First-principles data

Formula  Space group  System  Method  Volume [Å³/atom]  lab value
ZnAs  P-1  -  LDA  19.6  ZnAs (Pbca): volume = 19.49 Å³/atom (300 K, diffraction)
monoclinic SrAl2O4  -  -  HSE06  13.8  volume = 13.71 Å³/atom (diffraction)
LaAgZn2Al  Imm2  -  PBEsol  19.9  -
fcc Pd  -  -  HSE06  14.9  volume = 14.75 Å³/atom (diffraction)
Ga2AlBSb4  R3m  -  PET-MAD-S 1.6 (machine-learned potential)  26.2  -
Sr3Ag2Zn  P2/m  -  r2SCAN+D3(BJ)  28.6  -
In6PAs5  P-4m2  -  PBEsol  27.7  -
Sc3Zr3Ru3CuPt2  Imm2  -  r2SCAN  17.3  -
HgMg3S2Se2  Pmm2  -  rSCAN  25.1  -
AgCuMgSnTe4  I-4  uniaxial [001] strain of +1%  r2SCAN+D3(BJ)-ATM  31.3  -
La2Sr2S3OCl2  Pm  -  MACE-MPA-0 (machine-learned potential)  37.4  -
TiNbCuAl3  R3m  -  LDA  14.4  -
Cs3Bi2Br9  P-3m1  +3% biaxial strain in the (0001) plane  rev-vdW-DF2  40.7  unstrained Cs3Bi2Br9 (P-3m1): volume = 38.79 Å³/atom (diffraction)
MoW3O12  P4  -  r2SCAN+rVV10  13.3  -
beta′-MoO3  -  (001) biaxial strain, ε = -2%  CHGNet 0.3.0 (machine-learned potential)  14.6  unstrained MoO3 (P21/c): volume = 13.18 Å³/atom (diffraction)
Cr2AlB  P63/mmc  -  LDA  10.8  -
CsCaSbCl6  P312  -  PBEsol  35.8  -
WP2  Cmc21  (100) biaxial strain, ε = -1%  HSEsol+SOC  14.1  unstrained WP2 (Cmc21): volume = 14.64 Å³/atom (diffraction)
LuNi3Cu2  P6/mmm  -  HISS+SOC  13.5  -
BaSrS2O8  P-3m1  -  MACE-MPA-0 (machine-learned potential)  17.7  -
Sr2CaPbTe4  P2/m  uniaxial [001] strain of +0.5%  BEEF-vdW  37.2  -
defect chalcopyrite MnGa2S4  -  -  r2SCAN+rVV10  21.4  MnGa2S4 (C2/c): volume = 20.77 Å³/atom (diffraction)
Sr2V2O7  C2/m  -  PET-MAD-S 1.6+D3(BJ) (machine-learned potential)  16.2  Sr2V2O7 (P41): volume = 14.50 Å³/atom (diffraction)
SrSnP  P4/nmm  -  HSE06  28.5  -